Simulation summary

Ti2WCr3 in P4/mmm was studied in PBEsol, where its V/N equals 13.4 Å³/atom.
Ag4Ru5 in I4/mmm was studied in MACE-MPA-0 (machine-learned potential) (remark: without LO-TO splitting), where its maximum zone-center phonon frequency (no LO-TO splitting) equals 190 cm^-1.
VRuFeIn in F-43m was studied in PBEsol, where its near-Fermi-level density of states (DOS, window half-width ≈ 0.2 eV) equals 0.267 states/eV per atom, its mean Fermi velocity ⟨vF⟩ equals 2.478 10⁵ m/s, its arithmetic mean of the Voigt and Reuss shear moduli equals 79.90 GPa, its Hill-averaged Young's modulus equals 214.2 GPa, its elastic stiffness constant C11 equals 336.3 GPa and its elastic stiffness constant C12 equals 166.9 GPa.
K2PdS2 in Cmc21 was studied in PBE0, where its calculated E_gap equals 3.03 eV.
In experiments on C2H7N3O2 (P-1) at ambient pressure, the volume is 7.98 Å³/atom (293 K, diffraction). Within PET-OMAD-S+D3(BJ) (machine-learned potential), C2H7N3O2 in P-1 (4 GPa) is found to have a V/N of 6.6 Å³/atom.
Within PBEsol, Mg3ZnV2O8 in R-3m (uniaxial strain ε = +2.4% along [0001]) is found to have a V/N of 10.5 Å³/atom.
CrGaF6 in P-3 was studied in r2SCAN, where its magnetic moment per atom equals 0.37 μB per atom.
In the lab, SiC (F-43m) shows a hole mass of 0.45 m_e (3C). Within AM05, beta-SiC is found to have a hole effective mass mh* harmonically averaged over directions of 0.493 m0.